Computed values

LiPt$_{7}$ (space group Fm$\bar{3}$m) / PBEsol / formation energy from the elements -0.25 eV atom⁻¹
ZrMoN2 (space group R-3m) / PET-OMAD-S (machine-learned potential) / polycrystalline shear modulus in the Voigt-Reuss-Hill approximation 83.36 GPa / Young's modulus (Voigt–Reuss–Hill average) 227.7 GPa / c$_{11}$ 386.9 GPa / c$_{12}$ 265.0 GPa / c$_{13}$ 207.6 GPa / c$_{33}$ 405.3 GPa
δ′-Ti2N (space group I41/amd), +1.5% biaxial strain in the (001) plane / GFN1-xTB (tight binding) / atomic volume 12.4 Å^3/atom [experiment: unstrained Ti2N (I41/amd): volume = 12.58 Å³/atom (diffraction)]
SnPb$_{5}$C$_{4}$Ge$_{2}$ (space group P3m1) / PBEsol / density ρ 8.798 g/cm^3 / ⟨d$_{NN}$⟩ 2.399 Å / lattice constant a 3.643 Å / cell length c 22.14 Å / average Pb-site bond length (first coordination sphere) 2.458 Å